Computed values

| compound | space group | case | method | remark | highest optical phonon frequency at Γ [cm⁻¹] | experimental value |
|---|---|---|---|---|---|---|
| Ga7NP6 | I-4m2 | - | DFT (r2SCAN) | without LO-TO splitting | 470 | - |
| LaSrO₄ | Cm, monoclinic | +1.5% biaxial strain in the (100) plane | PET-OMat-S (machine-learned potential) | without LO-TO splitting | 1032 | - |
| GaSb | R-3m | - | DFT (PBEsol) | without LO-TO splitting | 241 | GaSb (F-43m): highest zone-centre phonon 226 cm⁻¹ (by Raman scattering, on a bulk sample) |
| monoclinic SiAs | - | at 1.5 GPa | HSE06+D3(BJ) | without LO-TO splitting | 547 | - |
| Cd7Se3Te4 | R3m | - | DFT (r2SCAN) | without LO-TO splitting | 192 | - |
| SiGe | P6₃mc, hexagonal | - | PET-MAD-S 1.6 (machine-learned potential) | without LO-TO splitting | 412 | Si0.5Ge0.5 (diamond-type random alloy, Fd-3m): highest zone-centre phonon 490 cm⁻¹ (film, 300 K, Raman scattering) |
| ZnCd₃Te₃S | Pmm2, orthorhombic | - | PET-OMat-S (machine-learned potential) | without LO-TO splitting | 241 | - |
| GaCuSe₂ | P3m1, trigonal | - | PET-MAD-S 1.6 (machine-learned potential) | without LO-TO splitting | 280 | GaCuSe2 (chalcopyrite, I-42d): highest zone-centre phonon 273 cm⁻¹ (single crystal, E mode, Raman) |
| Pt2S3Se | Pm | on the lattice of Sn2S3Se | r2SCAN+rVV10 | without LO-TO splitting | 324 | - |
| Bi₂Au₃Rb₂Cs | R3̄m, rhombohedral | - | DFT (r2SCAN) | without LO-TO splitting | 157 | - |
| TiSe₂ | P6₃mc, hexagonal | -1.6% biaxial strain in the (0001) plane | r2SCAN+D3(BJ) | without LO-TO splitting | 331 | - |
| Pt3In2S2 | R-3m | - | DFT (PBEsol) | without LO-TO splitting | 375 | - |